Calculated properties

We ran r2SCAN+U on monoclinic La$_5$V$_2$O$_{12}$ [C2] and found that its volumetric mass density is 5.73 g/cc and its energy above the convex hull of competing phases is 26 meV atom⁻¹.
When Cu2CdSnSe2S2 [C2] is calculated with r2SCAN with independent particles and HSE06's gap, at long wavelengths, the Δn(ω→0) in the IPA is 0.162 and the long-wavelength refractive index (IPA) is 2.91.
We ran DFT-r2SCAN on tetragonal In$_4$PbBi$_3$(310) surface [I4/mcm] and found that its specific surface energy is 0.3 J/m^2.
When tetragonal Li$_2$GaBS$_4$ [I-4] is calculated with r2SCAN+rVV10, the heat of formation is -1.0 eV/atom.
When tetragonal ordered Hf$_{0.25}$Zr$_{0.75}$O$_2$ [I-42m] is calculated with DFT-HSE06, the computed smallest direct band-gap energy E$_g$,dir is 5.88 eV and the computed E$_g$^SOC is 5.83 eV.
We ran DFT-r2SCAN on monoclinic Y$_6$RuSe$_5$(11-1) surface [C2/m] and found that its specific surface energy is 0.8 J/m^2.
When orthorhombic BaZn$_2$O$_3$ [Immm] is calculated with DFT-HSE06, the computed smallest direct band-gap energy E$_g$,dir is 3.68 eV, the computed E$_g$^SOC is 3.14 eV, the volumetric mass density is 6.57 g/cc and the energy above the convex hull of competing phases is 44 meV atom⁻¹.
When NOBr [P21/c] is calculated with DFT-HSE06, the computed band gap is 2.2 eV.
When Lu3GaO6 [R-3] is calculated with DFT-HSE06, the computed smallest direct band-gap energy E$_g$,dir is 5.79 eV and the computed E$_g$^SOC is 5.62 eV.
We ran r2SCAN+rVV10 on Y5TeSe4 [C2/m] (wavelength: 633, thickness: 10) and found that its lowest plasma energy E$_p$ over electric-field directions is 3.80 eV, its ratio of the two largest principal plasma energies (smaller/larger) is 0.99, its spectral reflectance at 633 nm is 66 %, its −ε′/ε″ (633 nm) is 1.50, its color coordinate L* is 75 and its color coordinate a* is 4.
We ran Boltzmann transport at a constant relaxation time (r2SCAN's bands fitted to HSE06's, with spin-orbit coupling) on tetragonal Ag$_2$InGaS$_4$ [I-4] (temperature: 600, bands: hse06, doping: 19) and found that its thermoelectric power from the band structure alone for 10¹⁹ electrons/cm³ at 600 K is -182 μV/K, its electron conductivity effective mass at 600 K and a carrier concentration of 10¹⁹ cm⁻³ is 0.21 m_e, its Fermi surface complexity factor at an electron concentration of 10¹⁹ cm⁻³ and 600 K is 0.8, its power factor S²σ at optimal electron doping at 600 K for a relaxation time of 10 fs is 4.6 μW/(cm K²), its peak thermoelectric power factor (PF) for electrons along the most favorable axis at 600 K with a constant relaxation time of 10 fs is 4.8 μW/(cm K²) and its ratio of the maximum n-type power factor along the best axis to the worst-axis power factor at the same carrier concentration and 600 K is 1.0.
We ran derived from AMSET without the carriers' screening of phonons (r2SCAN's bands fitted to HSE06's, with spin-orbit coupling), and from the phonons' Boltzmann equation (r2SCAN) on cristobalite-type boron arsenate and found that its ZT_max (n-type, T = 900 K, κ$_{ph}$ scaled from 300 K) is 0.0178.
We ran r2SCAN, harmonic on cubic CuNi$_4$Se$_8$ [F-43m] and found that its highest lattice vibrational frequency from the r2SCAN meta-GGA is 278 cm⁻¹, its lowest cell-doubling phonon frequency (r2SCAN, negative if imaginary) is 44 cm⁻¹, its r2SCAN ratio of the top to the bottom of the first phonon gap (1 if gapless) is 1.07 and its harmonic vibrational heat capacity per unit volume at 298 K calculated with r2SCAN is 2.021 MJ/(m³·K).
When tetragonal Ba$_2$Nb$_5$O$_9$ [P4/mmm] is calculated with phonons alone in r2SCAN, at 300 K, the r2SCAN electron mean free path at room temperature, including any spin-orbit correction is 14.1 nm and the phonon-limited electrical resistivity at room temperature (r2SCAN, including any spin-orbit correction) is 23.87 uOhm cm.
When Ba3Ti3O8 [C2/m] is calculated with DFT-r2SCAN, the bulk modulus is 145 GPa.
We ran HSE06+D3 on monoclinic InSe$_2$ [C2/m] and found that its computed smallest direct band-gap energy E$_g$,dir is 1.09 eV, its computed E$_g$^SOC is 0.91 eV, its volumetric mass density is 6.07 g/cc and its energy above the convex hull of competing phases is 40 meV atom⁻¹.
We ran DFT-HSE06 on rhombohedral ScIn$_3$S$_6$ [R3] and found that its magnetization M is 0.0 μ_B/atom.
We ran Boltzmann equation in r2SCAN on orthorhombic La$_3$FeO$_6$ [Cmc2$_1$] (remark: without scattering by spins) and found that its r2SCAN Boltzmann-transport lattice thermal conductivity anisotropy (highest/lowest direction) at room temperature is 1.61, its κ$_{lat}$ along the lowest-conductivity axis (T = 300 K, BTE, r²SCAN) is 2.47 W m-1 K-1, its κ$_l$,avg (300 K, phonon BTE, r2SCAN) is 3.13 W m-1 K-1 and its average lattice thermal conductivity at room temperature for a grain size of 50 nm (r2SCAN) is 1.8 W m-1 K-1.
When Li2PbGeS4 [I-42m] is calculated with DFT-HSE06, the computed band gap is 3.0 eV. As measured, it has an optical gap of 2.41 eV (reported as an indirect gap, at an unstated temperature).
When La2Be2GeO7 [P-421m] is calculated with Boltzmann equation in r2SCAN, the fraction of the phonon thermal conductivity carried by interband tunneling at room temperature (r2SCAN BTE) is 5.87 %, the maximum-to-minimum directional phonon thermal conductivity ratio at room temperature from the r²SCAN functional is 1.05, the r2SCAN phonon thermal conductivity κ$_{ph}$ in the direction of poorest heat conduction at room temperature is 6.72 W m-1 K-1, the mean fractional phonon linewidth ⟨Γ/ω⟩ at room temperature from r²SCAN is 2.0 % and the κ$_l$,avg (300 K, phonon BTE, r2SCAN) is 6.83 W m-1 K-1.
When rhombohedral Sr$_6$YGa(BO$_3$)$_6$ [R-3] is calculated with DFT-HSE06, the computed smallest direct band-gap energy E$_g$,dir is 6.60 eV and the computed E$_g$^SOC is 6.53 eV.
When GaAl4Sb5 [I-4] (temperature: 300) is calculated with Boltzmann equation in r2SCAN+rVV10, the κ$_l$,avg (300 K, phonon BTE, r2SCAN) is 39.95 W m-1 K-1, the κ$_{lat}$ along the lowest-conductivity axis (T = 300 K, BTE, r²SCAN) is 38.66 W m-1 K-1, the r2SCAN Boltzmann-transport lattice thermal conductivity anisotropy (highest/lowest direction) at room temperature is 1.05, the ⟨Γ/ω⟩ (phonon BTE, r2SCAN, 300 K) is 0.37 % and the fraction of the phonon thermal conductivity carried by interband tunneling at room temperature (r2SCAN BTE) is 0.23 %.
We ran DFT-r2SCAN on rhombohedral Dy$_2$Fe$_3$Ni [R-3m] and found that its G-modulus is 46 GPa and its Young's modulus is 119 GPa.
When rhombohedral aluminium sulphide [R-3c] is calculated with DFT-HSE06, the computed smallest direct band-gap energy E$_g$,dir is 3.69 eV. Measurements on Al2S3 (P61) find a band gap of 4.1 eV.